1. tetragonal Ni5Cu4 [I4/mmm]: MEAM (force field) volume 11.3 Å³ per atom
2. tetragonal BaSr3Sb2O [I4mm]: GGA-PBEsol volume 30.9 Å³ per atom
3. Ti5W [Cmmm]: PET-MAD-S 1.6 (machine-learned potential) volume 17.1 Å³ per atom
4. Y2Ti2O5S2 [I4/mmm]: r²SCAN volume 14.8 Å³ per atom
5. cubic TiVMoCo [F-43m]: r²SCAN volume 13.5 Å³ per atom
6. monoclinic Sn5S8Se2 [C2/m]: r²SCAN+D3(BJ) volume 23.7 Å³ per atom
7. In8SeS3 [Cm]: PET-MAD-S 1.6 (machine-learned potential) volume 25.3 Å³ per atom
8. tetragonal Pb2TiSnO6 [I4mm]: MACE-MPA-0+D3(BJ) (machine-learned potential) volume 13.2 Å³ per atom
9. tetragonal Ti2TaBi [P4/mmm]: PET-OMAD-S (machine-learned potential) volume 18.6 Å³ per atom
10. tetragonal TiPt7 [I4/mmm]: MEAM (force field) volume 15.2 Å³ per atom
11. rhombohedral RbPt2S3 [R-3m]: r²SCAN volume 24.5 Å³ per atom
12. CaMg4Au2 [P42/mnm]: GGA-PBEsol volume 21.7 Å³ per atom
13. wurtzite CdO [P63mc]: r²SCAN volume 16.5 Å³ per atom [measured: CdO (Fm-3m): volume 12.94 Å³/atom (diffraction)]
14. triclinic Li2SiGe3As6 [P1]: GGA-PBEsol volume 22.4 Å³ per atom
15. orthorhombic MgCo2As2 [Fmmm]: HSE (remark: doubtful) volume 15.0 Å³ per atom
16. rhombohedral Fe2Co3 [R-3m]: GGA-PBEsol (remark: not the ground state) volume 10.5 Å³ per atom
17. tetragonal Sc2PdSi2 [P4/mbm]: GGA-PBEsol volume 16.5 Å³ per atom
18. monoclinic PtCoMn4 [P21/m]: GGA-PBEsol (remark: doubtful) volume 11.7 Å³ per atom
19. P8Se11S [P1]: rev-vdW-DF2 (remark: doubtful: it relaxed to a cell whose proportions differ from the given one's by over 8%) volume 24.0 Å³ per atom
20. CdInSbS [R3m]: r²SCAN volume 30.5 Å³ per atom
21. monoclinic Mg2Ni10As3P [C2]: PET-OMat-S (machine-learned potential) volume 13.2 Å³ per atom
22. orthorhombic Hf2Co2Zn [Immm]: GGA-PBEsol (remark: doubtful: it relaxed to a cell whose proportions differ from the given one's by over 8%) volume 14.9 Å³ per atom
23. Hf3TaS2Se6 [P2/m]: rVV10 volume 24.2 Å³ per atom
24. tetragonal CaGa2Sn [P4/mmm]: r²SCAN volume 22.2 Å³ per atom
25. GaBN2 [Amm2]: rev-vdW-DF2 volume 11.3 Å³ per atom
26. orthorhombic Ni2Rh2Pd [Immm]: r²SCAN volume 12.9 Å³ per atom
27. cubic FeRhPdZn [F-43m]: r²SCAN volume 13.6 Å³ per atom
28. monoclinic AgAu3Sb [C2/c]: r²SCAN volume 19.0 Å³ per atom
29. tetragonal Li4MgZnCd2As4 [I-42m]: HSE volume 19.5 Å³ per atom
30. tetragonal La4As2SbP [P4/mmm]: PET-MAD-S 1.6 (machine-learned potential) volume 30.2 Å³ per atom
31. hexagonal Hf6CrSn2 [P-62m]: PET-OMat-S (machine-learned potential) volume 21.1 Å³ per atom
32. tetragonal NiAu [P4/nmm]: DFT-LDA volume 13.3 Å³ per atom